First-principles data

[MACE-MPA-0 (machine-learned potential)] cubic Y₂PdAg [Fm-3m]: bulk modulus K = 71 GPa
[r²SCAN] tetragonal Cs₂PbCl₃I [I4mm]: mean high-frequency relative permittivity = 3.128, n∞ (orientational average) = 1.769
[r2SCAN+rVV10] orthorhombic Mg₃Cd₂ZnO₆ [Amm2]: formation energy per atom = -2.12 eV per atom
[HISS] orthorhombic TiCu₅ [Cmmm], using the TiPt₅ cell parameters: density of electronic states g(E) within roughly 0.2 eV on either side of the Fermi level = 0.342 states/eV per atom
[MACE-MPA-0+D3(BJ) (machine-learned potential)] monoclinic LuHOSe [P2₁/m]: bulk modulus K = 65 GPa
[r²SCAN] rhombohedral Ba₂LaRuO₆ [R-3], +1.5% (0001) biaxial strain, out-of-plane dimension fixed (remark: not the ground state): maximum site-projected spin moment = 1.837 μ_B, elastic strain energy = 6.492 meV/atom, avg. in-plane stress (+ = tension) = 4.233 GPa [experiment: unstrained Ba2LaRuO6 (P-1): ordered moment 1.96 μB (powder, for Ru, neutron diffraction)]
[HSE] rock-salt CdS [Fm-3m], +1% biaxial strain in the (110) plane: density = 5.849 g/cm3, mean nearest-neighbor separation = 2.729 Å, shortest S–neighbor distance in the first coordination shell = 2.729 Å, distance from S to its farthest first-shell neighbor = 2.754 Å, εzz (z normal to the (110) plane) = -0.827 % [experiment: unstrained CdS (greenockite, P63mc): density 4.8 g/cm³ (specific gravity of mineral)]
[r²SCAN] orthorhombic WPd₂ [Immm], +3% (001) biaxial strain, out-of-plane dimension fixed (remark: without LO-TO splitting): highest Γ-point phonon frequency = 208 1/cm
[r2SCAN+rVV10] tetragonal TiZr₂Si₂ [P4/mbm]: density of electronic states g(E) within roughly 0.2 eV on either side of the Fermi level = 0.913 states/eV per atom
[AM05] rhombohedral Ca₂Pd₃Au [R-3m]: density of electronic states g(E) within roughly 0.2 eV on either side of the Fermi level = 0.461 states/eV per atom
[GGA-PBEsol] tetragonal Cu₂ZnSnS₄ [I-4], +1% [001] uniaxial strain: volume = 19.4 A^3/atom [experiment: unstrained Cu2ZnSnS4 (I-4): volume 20.02 Å³/atom (293 K, diffraction)]
[M06-SX] monoclinic NaSr₂LaSe₄ [P2/m]: calculated electronic band gap = 2.47 eV
[HSE] triclinic ordered LiCdBr₀.₅Cl₂.₅ [P1]: density = 3.635 g/cm3, mean nearest-neighbor separation = 2.541 Å, lattice constant a = 6.585 Å, unit cell dimension b = 6.601 Å, c-axis length = 7.091 Å, average Cd-site bond length (6 nearest neighbors) = 2.678 Å
[EAM (force field)] cubic Co₅Al₃ [Im-3m]: min. optical phonon freq. at Γ (imag. as negative) = 37.27 1/cm
[r²SCAN] hexagonal ordered Si₀.₅Ge₀.₅ [P-6m2]: volume = 21.3 A^3/atom
[PET-OMAD-S (machine-learned potential)] PtNiAl2 [Fm-3m]: bulk modulus K = 172 GPa
[r²SCAN] orthorhombic TaAl₂ [Cmmm]: lattice constant a = 3.912 Å, unit cell dimension b = 12.30 Å, c-axis length = 3.968 Å, density = 8.169 g/cm3, mean nearest-neighbor separation = 2.721 Å
[r²SCAN] wolframite-type InVO₄, +1.5% (100) biaxial strain, out-of-plane dimension fixed (remark: without LO-TO splitting): highest Γ-point phonon frequency = 806 1/cm [experiment: unstrained InVO4 (Cmcm): highest zone-centre phonon 918 cm⁻¹ (Raman)]
[GGA-PBEsol] tetragonal HfRhCuSi₂ [I-4m2]: elastic stiffness coefficient c33 = 304.7 GPa, elastic stiffness coefficient c44 = 83.48 GPa, Poisson's ratio (Hill) = 0.337, longitudinal sound velocity vl (polycrystalline) = 5.451 km s⁻¹, aggregate shear-wave velocity VS = 2.700 km s⁻¹, θD from elastic constants = 371.4 K
[HSE] rhombohedral ordered In₀.₂Ga₀.₆Al₀.₂Sb [R3m]: calculated electronic band gap = 0.47 eV
[GGA-PBEsol] SrPdP [P-6m2]: θD from elastic constants = 295.7 K
[HSE] monoclinic SrMoO₄ [P2₁/m]: calculated electronic band gap = 5.53 eV
[PET-OMAD-S+D3(BJ) (machine-learned potential)] alpha-AgGaO₂ [R-3m], +1.5% [11-20]/[0001] shear strain: elastic strain energy = 0.093 meV/atom, shear stress σs = 0.167 GPa
[DFT-LDA] rhombohedral KScSeTe [R3m]: calculated electronic band gap = 0.78 eV
[r2SCAN+D4+SOC] tetragonal RbMgH₂F [P4/mmm], +0.75% [110] uniaxial strain: calculated smallest valence-to-conduction band gap at the same k-point = 4.486 eV
[r²SCAN] tetragonal CaCu₂SiS₄ [I-42m]: directionally averaged hole effective mass (harmonic mean) = 0.846 m₀
[r²SCAN] tetragonal Zr₄CuGa [I422]: density = 7.027 g/cm3, mean nearest-neighbor separation = 2.752 Å, lattice constant a = 6.894 Å, c-axis length = 4.953 Å, average Cu-site bond length (2 nearest neighbors) = 2.477 Å
[GGA-PBEsol] Cu2Zn4GeSi [P-6m2]: density of electronic states g(E) within roughly 0.2 eV on either side of the Fermi level = 0.328 states/eV per atom, elastic stiffness coefficient c11 = 125.7 GPa, elastic stiffness coefficient c12 = 127.3 GPa, elastic stiffness coefficient c13 = 64.89 GPa, elastic stiffness coefficient c33 = 132.7 GPa, elastic stiffness coefficient c44 = -1.46 GPa
[r²SCAN] hexagonal LaLiO₂ [P6₃/mmc]: volume = 17.9 A^3/atom
[r2SCAN+rVV10] Sn3Te [P4/mmm]: volume = 29.5 A^3/atom
[HSE] tetragonal WRu₄Al₃ [I4/mmm], -1.5% [100] uniaxial strain: volume = 13.4 A^3/atom
[rVV10] Al4TeSe2S [Pm]: ω_max(Γ) of the simulation cell = 441.5 1/cm